Simulation summary

* Sr2RuH6 (Fm-3m), +1% biaxial strain in the (001) plane: r²SCAN (remark: without LO-TO splitting) maximum zone-center phonon frequency (no LO-TO splitting) 1781 cm⁻¹
* 9R-barium ruthenate (R-3m, #166), ε_[11-20] = -1.2%, uniaxial: r²SCAN (remark: without LO-TO splitting) maximum zone-center phonon frequency (no LO-TO splitting) 648 cm⁻¹; vs expt.: unstrained BaRuO3 (9-layer polytype, R-3m): highest zone-centre phonon 625 cm⁻¹ (single crystal, 300 K, Raman scattering)
* tungsten diphosphide (C2/m, #12), ε_[100] = +3%, uniaxial: GGA-PBEsol (remark: without LO-TO splitting) maximum zone-center phonon frequency (no LO-TO splitting) 452 cm⁻¹; vs expt.: unstrained WP2 (C2/m): highest zone-centre phonon 508 cm⁻¹ (single crystal, Raman scattering)
* TiAs (P-6m2), -1% biaxial strain in the (0001) plane: HSE12s (remark: without LO-TO splitting) maximum zone-center phonon frequency (no LO-TO splitting) 262 cm⁻¹
* CdHgZn2Se4 (P3m1, #156): Stillinger-Weber (force field) (remark: without LO-TO splitting) maximum zone-center phonon frequency (no LO-TO splitting) 321 cm⁻¹
* Li2InAlSe4 (I-4, #82): r²SCAN (remark: without LO-TO splitting) maximum zone-center phonon frequency (no LO-TO splitting) 362 cm⁻¹
* Cd6MgS7 (R3m, #160): GGA-PBEsol (remark: without LO-TO splitting) maximum zone-center phonon frequency (no LO-TO splitting) 369 cm⁻¹
* TaNiGe2 (P4/mmm, #123): PET-OMat-S (machine-learned potential) (remark: without LO-TO splitting) maximum zone-center phonon frequency (no LO-TO splitting) 199 cm⁻¹
* Sb2Te (P4/nmm, #129): HSE06+D3(BJ) (remark: without LO-TO splitting) maximum zone-center phonon frequency (no LO-TO splitting) 151 cm⁻¹; vs expt.: Sb2Te (P-3m1): highest zone-centre phonon 162 cm⁻¹ (film, Raman at room temperature)
* TiGeO4 (Cmmm, #65), under an applied pressure of 15 GPa: r²SCAN (remark: without LO-TO splitting) maximum zone-center phonon frequency (no LO-TO splitting) 896 cm⁻¹
* silicon dioxide (C2, #5), ε_[100] = +1.5%, uniaxial: GGA-PBEsol (remark: without LO-TO splitting) maximum zone-center phonon frequency (no LO-TO splitting) 1168 cm⁻¹; vs expt.: unstrained SiO2 (rutile (stishovite), P42/mnm): highest zone-centre phonon 967 cm⁻¹ (Raman scattering)
* Na2HgCl2Br2 (C2, #5): PET-OMAD-S+D3(BJ) (machine-learned potential) (remark: without LO-TO splitting) maximum zone-center phonon frequency (no LO-TO splitting) 220 cm⁻¹